formula & space group & case & functional & remark & result & experiment \\
\hline
triclinic Ti2TaMoC3 & P-1, No. 2 & ε_biax = +1% in the (010) plane, all other strains zero & HSE06 & - & density of states within about 0.4 eV of the Fermi energy 0.329 states/eV per atom; E_strained − E_unstrained 3.972 meV/atom; average in-plane stress (σxx + σyy)/2 (tensile > 0) 5.442 GPa & - \\
trigonal ordered Ga0.625Al0.375Se0.875S0.125 & P3m1, No. 156 & at a pressure of 1 GPa & HSE06+D3 & - & unit-cell parameter a 3.708 Å; cell length c 31.96 Å; calculated density 4.428 g cm⁻³; average nearest-neighbor distance 2.426 Å; minimum first-shell distance around Se 2.425 Å; first-shell Se bond distance (max.) 2.444 Å & - \\
trigonal BeHg5Te6 & P3m1, No. 156 & - & PET-OMat-S (machine-learned potential) & without LO-TO splitting & top zone-centre optical mode 441 cm^-1 & - \\
C10H4Cl2N4S4 & P21/c & - & r2SCAN+D3(BJ)-ATM & - & volume per atom 14 Å3/atom & volume 14.43 Å³/atom (293 K, diffraction) \\
tetragonal AuCuBi2O2S2 & P-4m2, No. 115 & - & evGW0@r2SCAN & - & theoretical band gap 0.9 eV & - \\
monoclinic Ag8InSn2 & C2/m, No. 12 & - & HSE06 & - & volume per atom 19 Å3/atom & - \\
β-NiAl & - & - & CHGNet 0.3.0 (machine-learned potential) & - & C44 49.87 GPa; polycrystalline Poisson's ratio ν (Hill average) 0.430; polycrystalline longitudinal elastic wave velocity vl 5.668 km/s; transverse sound velocity vt of the polycrystalline aggregate 1.979 km/s; elastic Debye temperature θD 292.4 K & C44 116.8 GPa (single crystal), Poisson's ratio 0.313 (polycrystal, 295 K) \\
Sr2Ti3O8 & C2/m & - & HSE06 & - & theoretical band gap 4.5 eV & - \\